DFT results

(100)-oriented Pt$_{2}$Ge$_{3}$ surface [Pnma], slab thickness = 8.2 Å by optB88-vdW → electron work function 4.98 eV
ordered Bi$_{2}$S$_{1.5}$Te$_{1.5}$ [C2/m] by PBE+D3(BJ) → unit-cell edge length a 20.24 angstrom, b-axis length 4.184 angstrom, unit-cell parameter c 7.142 angstrom, ρ$_{calc}$ 7.242 g/cm^3, mean NN distance 2.859 angstrom, cell angle beta (conventional cell) 94.50 °
NbMoSe2S2 [P3m1], neutral Mo-on-Nb antisite, 24-atom cell, from the pure elements by PET-OMAD-S (machine-learned potential) (remark: doubtful: it includes the strain energy of another functional's geometry) → formation energy 0.42 eV
HfTe$_{2}$ [Fd$\bar{3}$m] by CHGNet 0.3.0 (machine-learned potential) → volume 33.3 Å³ per atom
(110)-oriented thortveitite-type In$_{2}$Ge$_{2}$O$_{7}$ surface, slab thickness = 10.5 Å by PBEsol → E$_{vac}$ − E$_{VBM}$ 7.44 eV
Sc$_{3}$C$_{2}$F [P$\bar{3}$m1], neutral C vacancy, supercell of 24 atoms by r²SCAN (remark: doubtful: the moment doesn't fit the electron count, so bands are partly filled on this k-mesh) → cell spin magnetic moment 0.623 Bohr magnetons, maximum site-projected spin moment 0.060 Bohr magnetons
In$_{2}$Zn$_{2}$CdO$_{6}$ [R3m], Au dopant on a Zn site (site 1 of 2), on 1 of 8 sublattice sites by PET-OMat-S (machine-learned potential) → ΔE$_{sub}$ 4.12 eV
(110)-oriented chalcopyrite-type SnZnSb$_{2}$ surface, slab thickness = 6.7 Å by PBEsol → mean NN distance 2.674 angstrom, film thickness (nucleus to nucleus) 4.992 angstrom, shortest interatomic distance 2.619 angstrom
B20 CoGe [P213] by SCAN (remark: doubtful: it includes the strain energy of another functional's geometry) → ΔH$_{f}$ -0.16 eV atom⁻¹
BaHCl, film with its surfaces parallel to the (100) planes, ≈9 Å thick, Ba → Sr substitution at the outermost Ba sites by PBE0@PBE → E$_{vac}$ − E$_{VBM}$ 6.73 eV
rutile (TiO$_{2}$), (101) facet, slab thickness = 9.9 Å by HSE03 → EA 4.18 eV [measured: TiO2 (rutile, P42/mnm): electron affinity 3.9 eV (approximate)]
GaTe [R3m] by LDA → volume 28.7 Å³ per atom [measured: GaTe (C2/m): volume 29.94 Å³/atom (diffraction)]
Sn3Ge5S4Se4 [Pm], sheet, 1 layer by PBE0@PBE → calculated minimum direct band gap 2.280 eV
ferroelectric LiNbO3 [R3c] by HSE06 → calculated width of the largest electronic gap close to E$_{F}$ 4.931 eV, calculated occupied-unoccupied gap 4.931 eV [measured: band gap 4.0 eV (trigonal)]
ordered Ge$_{0.125}$Si$_{0.875}$ [Pm] by GFN1-xTB (tight binding) → calculated width of the largest electronic gap close to E$_{F}$ 0.323 eV, calculated occupied-unoccupied gap 0.323 eV
(11$\bar{2}$0)-oriented ZnSiSb$_{2}$ surface [R3m], slab thickness = 4.3 Å by PET-OMAD-S (machine-learned potential) → E$_{surf}$ 0.46 J m⁻²
(010)-oriented ordered Hf$_{0.75}$Ti$_{0.25}$O$_{2}$ surface [Immm], slab thickness = 10.0 Å by MACE-MPA-0 (machine-learned potential) → E$_{surf}$ 0.85 J m⁻²
ordered AlTe$_{0.5}$Se$_{0.25}$S$_{0.25}$, atomically thin sheet by HSE06 (remark: doubtful) → E$_{vac}$ − E$_{VBM}$ 5.45 eV
Ru$_{6}$NbTi$_{5}$ [I4/mmm], Hf dopant on a Ti site (site 3 of 3), Hf doping level: 10% by r²SCAN → mean density of states in a window of roughly ±0.4 eV centred on E$_{F}$ 0.483 states/eV per atom
(111)-oriented fcc Au surface, slab thickness = 16.8 Å by LDA (remark: doubtful: it includes the strain energy of another functional's geometry) → E$_{surf}$ 1.24 J m⁻² [measured: Au (fcc, Fm-3m): mean surface energy 1.4 J/m²]
AlVSe4 [P2/m] by optB86b-vdW → net magnetic moment μ 0.04 μ_B/atom
(010)-oriented Sc$_{2}$YN$_{3}$ surface [Immm], slab thickness = 4.7 Å by HSE06 → EA 2.06 eV
ScIn2GaO6 [P-6m2] by SevenNet-l3i5 (machine-learned potential) → frequency of the lowest Γ-point optical mode (negative values denote imaginary frequencies) 74.43 cm-1
(110)-oriented ZnMn surface [Pm$\bar{3}$m], slab thickness = 6.2 Å by PBEsol → mean NN distance 2.544 angstrom, film thickness (nucleus to nucleus) 4.339 angstrom, shortest interatomic distance 2.541 angstrom